{"compound": "MgSn2Se3", "space_group": "C2/m", "system": "Imm2 order", "method": "PBEsol", "V/N [A^3/atom]": 24.7}
{"compound": "AlSb", "space_group": "P63/mmc", "method": "r2SCAN-L", "V/N [A^3/atom]": 23.4, "experimental value": "AlSb (F-43m): volume 28.86 Å³/atom (diffraction)"}
{"compound": "InAl3P2As2", "space_group": "R3m", "method": "MACE-MPA-0 (machine-learned potential)", "V/N [A^3/atom]": 23.3}
{"compound": "MgHf3N4", "space_group": "I4/mmm", "system": "+2.25% uniaxial strain along [001]", "method": "PBEsol", "V/N [A^3/atom]": 11.2}
{"compound": "VMnIrCo", "space_group": "Pmmm", "method": "PBEsol", "V/N [A^3/atom]": 11.9}
{"compound": "RbKC2O2", "space_group": "Cmcm", "system": "-3% uniaxial strain along [010]", "method": "CHGNet 0.3.0 (machine-learned potential)", "V/N [A^3/atom]": 17.4}
{"compound": "Hg2SO4", "space_group": "P2/c", "method": "r2SCAN+D3(BJ)", "V/N [A^3/atom]": 16.6, "experimental value": "volume 16.61 Å³/atom (diffraction)"}
{"compound": "LiRhNiGa", "space_group": "F-43m", "method": "r2SCAN", "V/N [A^3/atom]": 12.1}
{"compound": "Sc3RuCoGa4", "space_group": "P-6", "method": "r2SCAN", "V/N [A^3/atom]": 16.3}
{"compound": "Fe2O3", "space_group": "Ia-3", "method": "LDA", "V/N [A^3/atom]": 9.1, "experimental value": "Fe2O3 (R-3c): volume 10.04 Å³/atom (diffraction)"}
{"compound": "VIrCoSn", "space_group": "F-43m", "method": "SevenNet-0 (machine-learned potential)", "V/N [A^3/atom]": 14.9}
{"compound": "SrTiO3", "space_group": "R3m", "method": "LDA", "remark": "doubtful", "V/N [A^3/atom]": 11.5, "experimental value": "SrTiO3 (Pm-3m): volume 11.91 Å³/atom (diffraction)"}
{"compound": "LiCuGa2Se2S2", "space_group": "C2", "method": "PET-OMAD-S+D3(BJ) (machine-learned potential)", "V/N [A^3/atom]": 19.6}
{"compound": "ordered Hg0.4Zn0.6Se", "space_group": "R3m", "method": "Stillinger-Weber (force field)", "V/N [A^3/atom]": 24.8}
{"compound": "PbGe3Te4", "space_group": "R3m", "system": "at 1 GPa", "method": "r2SCAN", "V/N [A^3/atom]": 29.8}
{"compound": "NaLaNiCuAs2", "space_group": "P-6m2", "method": "HSE06", "V/N [A^3/atom]": 20.4}
{"compound": "V5Al2C3", "space_group": "R-3m", "method": "PBEsol", "V/N [A^3/atom]": 11.1}
{"compound": "Ba2Ag2ZrSe4S", "space_group": "Cm", "method": "r2SCAN", "V/N [A^3/atom]": 26.4}
{"compound": "Hf2GaC", "space_group": "R3m", "system": "at 6 GPa", "method": "PBEsol", "V/N [A^3/atom]": 15.4}
{"compound": "Sr2Pd4ZnPb3", "space_group": "P-4m2", "method": "OFR2", "V/N [A^3/atom]": 23.3}
{"compound": "C14H20AuF12N2O2", "space_group": "P2/c", "method": "SevenNet-l3i5+D3(BJ) (machine-learned potential)", "V/N [A^3/atom]": 9.7}
{"compound": "Sc2TiPd", "space_group": "P4/mmm", "method": "MS0", "V/N [A^3/atom]": 19.4}
{"compound": "ScHOSe", "space_group": "Cmc21", "method": "MACE-MPA-0+D3(BJ) (machine-learned potential)", "V/N [A^3/atom]": 16.4}
{"compound": "Cd5HgS3TeSe2", "space_group": "Cm", "system": "-0.8% biaxial strain in the (001) plane", "method": "r2SCAN", "V/N [A^3/atom]": 28.0}